[rev-vdW-DF2] Al3As2Sb (space group Immm): density of electronic states g(E) within roughly 0.2 eV on either side of the Fermi level = 0.340 states/eV per atom
[DFT (LDA)] HgGeBi₂ (space group I4̄2d) (remark: doubtful: it includes the strain energy of another functional's geometry): ΔHf = 0.22 eV/atom
[WC] Fe₂Co₇Ni₃ (space group Cm): theoretical band gap = 0.00 eV
[hybrid DFT (HSE06)] infinite-layer SrCuO₂, +0.75% uniaxial strain along [001]: theoretical band gap = 0.00 eV; vs measured: unstrained SrCuO2 (phase not stated): optical gap = 1.8 eV
[DFT (r2SCAN)] WCo₃Si₅ (space group I4̄m2), +0.8% biaxial strain in the (001) plane: a-axis length = 3.836 angstrom, unit cell dimension c = 16.20 angstrom, density = 6.980 g/cc, avg. NN distance rNN = 2.331 angstrom, minimum first-shell distance around W = 2.348 angstrom, d_max from W to its first coordination shell = 2.348 angstrom
[MACE-MPA-0 (machine-learned potential)] Li3AsS3Te (space group R3m) (remark: without LO-TO splitting): highest phonon wavenumber at q = 0 (without LO–TO splitting) = 437 1/cm
[PBEsol+DMFT] face-centered cubic nickel, -0.75% uniaxial strain along [111]: theoretical band gap = 0.00 eV; vs measured: unstrained Ni (Fm-3m): band gap = 0 eV (a metal, no gap)
[PET-OMAD-S (machine-learned potential)] HfV₂C₂ (space group C2/m), Immm order: cell volume per atom = 11.9 Å³ per atom
[DFT (r2SCAN)] Ca₄As₂ClI (space group R3̄m): theoretical Eg (direct) = 2.079 eV
[PET-OMat-S (machine-learned potential)] Al4B3N6P (space group R3m): bulk modulus K = 205 GPa
[DFT (LDA)] zirconium monogermanide (ZrGe) (space group Pnma), at 4 GPa: density of electronic states g(E) within roughly 0.2 eV on either side of the Fermi level = 0.242 states/eV per atom
[DFT (r2SCAN)] NbVO₅ (space group P4/nmm): theoretical band gap = 2.07 eV
[r2SCAN+rVV10] Sc₄AlSeS₂ (space group P2/m): cell volume per atom = 19.3 Å³ per atom
[r2SCAN+D3(BJ)] C14H16Cu2N8S4 (space group P-1), at 0.5 GPa: lowest Γ-point phonon frequency excluding acoustic modes (imaginary reported as negative) = 60.56 1/cm
[DFT (r2SCAN)] Ge₅Si₅C₄ (space group R3m), at 6 GPa: volume change = -5.698 %
[DFT (r2SCAN)] Mg₃ZnPb₂S₄Se₂ (space group P1), +0.75% biaxial strain in the (001) plane: reciprocal of the direction-averaged inverse hole effective mass = 1.376 m_0, ΔE vs. the undeformed cell = 0.449 meV atom⁻¹, ⟨σ∥⟩ (tension positive) = 0.397 GPa
[GLLB-SC] calcium metavanadate (CaV₂O₆) (space group C2/m): theoretical band gap = 4.06 eV
[MACE-MPA-0 (machine-learned potential)] Ag₅Cu (space group P4/mmm): bulk modulus K = 87 GPa
[DFT-PBEsol] Co₅Al (space group P6̄2m), -2% biaxial strain in the (0001) plane: a-axis length = 4.208 angstrom, unit cell dimension c = 4.071 angstrom, density = 8.556 g/cc, avg. NN distance rNN = 2.420 angstrom, minimum first-shell distance around Al = 2.429 angstrom, d_max from Al to its first coordination shell = 2.484 angstrom
[DFT-PBEsol] CePd2Al3In5 (space group Cm), -3% biaxial strain in the (100) plane: a-axis length = 12.39 angstrom, unit-cell edge length b = 4.537 angstrom, unit cell dimension c = 9.113 angstrom, density = 7.575 g/cc, avg. NN distance rNN = 2.666 angstrom, minimum first-shell distance around Al = 2.504 angstrom
[PET-OMat-S (machine-learned potential)] ScRhCoSi₂ (space group C2), -0.5% uniaxial strain along [100]: ΔE vs. the undeformed cell = 0.271 meV atom⁻¹, uniaxial stress (tension positive) = -1.209 GPa
[DFT (r2SCAN)] Ru₃Ni₃Ge₂Si₂ (space group Cm): cell volume per atom = 13.7 Å³ per atom
[GW (G0W0@r2SCAN)] zinc hexafluorotitanate (ZnTiF₆) (space group Fm3̄m) (remark: doubtful: the step to a band edge, which was taken from another method's bands, may not hold here): theoretical band gap = 8.64 eV
[LDA+SOC] B3 beryllium telluride, -0.8% biaxial strain in the (111) plane: reciprocal of the direction-averaged inverse hole effective mass = 0.261 m_0
[AM05] SrMoSe3 (space group Pm-3m): ΔHf = -0.69 eV/atom
[hybrid DFT (HSE06)] Sr₂HfTiO₆ (space group I4/m): cell volume per atom = 12.7 Å³ per atom
[DFT-PBEsol] Fe₃PtNi₄ (space group Pmmm), -1% uniaxial strain along [100]: cell volume per atom = 11.4 Å³ per atom
[HSE06+D3(BJ)] C₄H₅F₂NO₂ (space group P2₁/c), at 1.5 GPa: theoretical Eg (direct) = 7.226 eV
[EV93] RuN₃O₃Br (space group P6₃mc) (remark: doubtful): reciprocal of the direction-averaged inverse hole effective mass = 2.593 m_0
[MACE-MPA-0 (machine-learned potential)] SrHg₂Ga₂ (space group P4/nmm): bulk modulus K = 38 GPa
[r2SCAN+D3(BJ)] strontium chloride (SrCl₂) (space group R3̄m): cell volume per atom = 29.7 Å³ per atom; vs measured: SrCl2 (Fm-3m): volume = 28.30 Å³/atom (diffraction)
[PBEsol+DMFT] Zr₃VSi₄C₈ (space group P1): largest local d moment surviving at long times in the paramagnet = 0.132 Bohr magnetons, largest instantaneous d-electron local moment = 1.714 Bohr magnetons, mass enhancement factor = 1.062